Computed values

We ran MACE-MPA-0 (machine-learned potential) on AgCu2Sn in Cmcm, orthorhombic (remark: without LO-TO splitting) and found that its highest zone-center phonon frequency is 174 cm⁻¹.

We ran PET-OMAD-S (machine-learned potential) on WGeSi in Cmmm (remark: without LO-TO splitting) and found that its highest zone-center phonon frequency is 384 cm⁻¹.

When Ir4ZnAlB4 in C2/m is calculated with PET-OMat-S (machine-learned potential) (remark: doubtful: it relaxed to a cell whose proportions differ from the given one's by over 8%; without LO-TO splitting), the highest zone-center phonon frequency is 647 cm⁻¹.

When Mn2ZnAl in P4/mmm, tetragonal is calculated with PET-OMat-S (machine-learned potential) (remark: without LO-TO splitting), the highest zone-center phonon frequency is 311 cm⁻¹.

When Bi4AsTe4I in C2/m, monoclinic is calculated with SevenNet-0 (machine-learned potential) (remark: without LO-TO splitting), the highest zone-center phonon frequency is 132 cm⁻¹.

When In4GaSb5 in Cm is calculated with PET-MAD-S 1.6 (machine-learned potential) (remark: without LO-TO splitting), the highest zone-center phonon frequency is 199 cm⁻¹.

When In2PSb in P3m1, trigonal is calculated with GGA-PBE (remark: without LO-TO splitting), the highest zone-center phonon frequency is 279 cm⁻¹.

When TaNbW2O8 in Cmm2, orthorhombic is calculated with PET-OMAD-S (machine-learned potential) (remark: without LO-TO splitting), the highest zone-center phonon frequency is 799 cm⁻¹.

When RuCoSi2 in P21 is calculated with PET-OMat-S (machine-learned potential) (remark: without LO-TO splitting), the highest zone-center phonon frequency is 442 cm⁻¹.

When Fe3CoPdNi in Amm2 is calculated with EAM (force field) (remark: without LO-TO splitting), the highest zone-center phonon frequency is 268 cm⁻¹.

When PtNiSi in F-43m, cubic is calculated with GGA-PBE (remark: without LO-TO splitting), the highest zone-center phonon frequency is 355 cm⁻¹.

When CoAgCu2 in P-6m2, hexagonal is calculated with EAM (force field) (remark: without LO-TO splitting), the highest zone-center phonon frequency is 264 cm⁻¹.

When SnSb2Se2Te2 in R3m, rhombohedral is calculated with DFT-LDA (remark: without LO-TO splitting), the highest zone-center phonon frequency is 181 cm⁻¹.

We ran MACE-MPA-0+D3(BJ) (machine-learned potential) on Sb2SeTe2 in Pm, monoclinic (remark: without LO-TO splitting) and found that its highest zone-center phonon frequency is 183 cm⁻¹. In the lab, Sb2SeTe2 (rhombohedral tetradymite-type, R-3m) shows a highest zone-centre phonon of 168 cm⁻¹ (300 K, polarised micro-Raman).

We ran PET-OMat-S (machine-learned potential) on CoNiCu in P3m1, trigonal (remark: without LO-TO splitting) and found that its highest zone-center phonon frequency is 267 cm⁻¹.

We ran PET-OMat-S (machine-learned potential) on TiTaSiGe in Pmn21, orthorhombic (remark: without LO-TO splitting) and found that its highest zone-center phonon frequency is 390 cm⁻¹.